According to DFT-PBE, Hf2TaSiO8 (P-4m2) (at 1.5 GPa) has a volume of 10.8 A^3/atom.
According to DFT-PBE, tetragonal tantalum phosphide (TaP) (I4_1md) has a c44 of 115.4 GPa, a ν (Hill average) of 0.257, a polycrystalline P-wave velocity of 5.734 km/s, a transverse acoustic velocity vT in polycrystalline form of 3.278 km/s and a θD from elastic constants of 431.4 K.
According to PET-MAD-S 1.6 (machine-learned potential), tetragonal cadmium zinc telluride (CdZn2Te3) (I-4m2) (sheared by +1.5% between the [001] and [110] axes) has a strain energy per atom of 0.520 meV/atom and a shear stress of 0.381 GPa.
At the DFT-PBEsol level, HfZrO4 (P-4m2) (-1% uniaxial strain along [001]) shows a volume of 10.9 A^3/atom.
According to DFT (LDA), a sheet of SnPtS4 (+3% uniaxial strain along a shortest lattice vector, other dimensions held) (remark: doubtful) has a harmonic mean of the directional hole effective masses of 0.493 m0.
At the HSE06@PBE level, trirutile MgTa2O6 (ε = +3.6% along [001], all other strain components zero) shows a calculated lowest direct bandgap of 4.739 eV. Experimentally, unstrained MgTa2O6 (P42/mnm) has a band gap of 4.28 eV (absorption edge in optical transmission).
At the mBJ level, CsKF2 (R-3m) shows a calculated lowest direct bandgap of 8.041 eV.
According to DFT-PBEsol, orthorhombic manganese cobalt fluoride (MnCoF4) (Cmmm) has a density of states within about 0.2 eV of the Fermi energy of 0.488 states/eV per atom, a spin polarisation near the Fermi level of 100 % and a maximum local spin moment of 4.479 μB.
At the rev-vdW-DF2 level, monoclinic zirconium niobium molybdenum nitride (ZrNbMo2N4) (P2/m) (biaxially strained by -0.75% in the (001) plane) shows a calculated Eg of 0.00 eV.
According to PET-OMAD-S (machine-learned potential), YSc3InN5 (Cm) has a bulk modulus B0 of 184 GPa.
At the DFT-PBEsol level, trigonal mercury cadmium telluride (Hg2CdTe3) (P3m1) (remark: doubtful: the k-mesh, or the interpolation on it, may be too coarse) shows a c44 of 10.22 GPa, a ν (Hill average) of 0.372, a polycrystalline P-wave velocity of 2.826 km/s, a transverse acoustic velocity vT in polycrystalline form of 1.275 km/s and a θD from elastic constants of 131.5 K.
According to GFN1-xTB (tight binding), monoclinic ordered Si2.5Ge0.5N4 (Cc) has an electron effective mass m* of 1.13 m0.